When the Al2CTe (103) surface (space group I-42d) is calculated with DFT (r2SCAN), the surface energy is 1.1 J/m2.
We ran r2SCAN+rVV10 on the RhCd8In15Ge8As32 (001) surface (space group P1) and found that its surface energy is 0.8 J/m2.
When In2AlAsSe3 (space group Cm) is calculated with HSE06+D3, the calculated band gap is 1.5 eV.
When zinc-blende Ge0.5Si0.5 is calculated with hybrid DFT (HSE06), the volume is 21 Å³/atom.
When ZnNi15Si8O32 (space group C2/m) is calculated with r2SCAN+U, the bulk modulus is 224 GPa.
We ran r2SCAN0 on Y8RuSi7O28 (space group Cm) and found that its magnetic moment is 0.0 μB/atom.
When CrOBr (space group Pmmn) is calculated with r2SCAN+rVV10, the formation energy is -1.8 eV/atom.
We ran DFT (r2SCAN) on Sb(PO4)(OH) (space group P-1) and found that its magnetic moment is 0.0 μB/atom.
When LiPbCoO4 (space group Imma) is calculated with r2SCAN+U, the bulk modulus is 104 GPa.
When Hf2TiN (space group P63/mmc) is calculated with r2SCAN+rVV10, the density is 10.85 g/cm³, the cohesive energy is 6.79 eV/atom and the states at Fermi level is 0.772 per eV per atom.
When ordered Ba0.5Sr0.4375Ca0.0625TiO3 (space group I4mm) is calculated with r2SCANh, the formation energy is -3.4 eV/atom.
When Ca3AlAs3 (space group Pnma) is calculated with DFT (r2SCAN), the electronic permittivity by r2SCAN is 8.44.
When the Ti4MnRu3 (111) surface (space group P4/mmm) is calculated with DFT (r2SCAN), the work function is 4.2 eV.
We ran hybrid DFT (HSE06) on scheelite-type PbWO4 (space group I41/a) and found that its calculated least direct gap is 4.55 eV and its calculated band gap with spin-orbit coupling is 4.17 eV. In the lab, it shows an optical gap of 4.2 eV (room-temperature reflectance maximum) and a band gap of 3.9 eV (scheelite).
When the Sc4NiIr3 (101) surface (space group I4/mmm) is calculated with DFT (r2SCAN), the work function is 3.6 eV.
When the B2 CoGa (110) surface is calculated with DFT (r2SCAN), the adsorption energy of O by r2SCAN is 0.06 eV, the adsorption energy of N by r2SCAN is 0.24 eV and the adsorption energy of N less that of O by r2SCAN is 0.178 eV.